When S in Pm-3m is calculated with MACE-MPA-0 (machine-learned potential), the average volume per atom is 17 Å³/atom. In experiments on S (Fddd), the volume is 25.78 Å³/atom (diffraction).

When the (110) surface of BN in F-43m (6.4 Å film) is calculated with revTPSS, the VBM depth below vacuum is 6.6 eV.

We ran PBEsol on Be$_9$MgGa$_2$ in P$\bar{6}$2m and found that its volumetric mass density is 3.061 g/cc, its mean NN distance is 2.296 angstrom, its lattice constant a is 4.215 angstrom, its unit-cell edge length c is 8.632 angstrom, its average bond length from Mg to its 12 closest atoms is 2.676 angstrom and its average bond length from Ga to its 12 closest atoms is 2.677 angstrom.

When ordered Ge$_{0.5}$Si$_{0.5}$O$_2$ in Cmmm is calculated with PBEsol, the calculated energy band gap is 3.0 eV.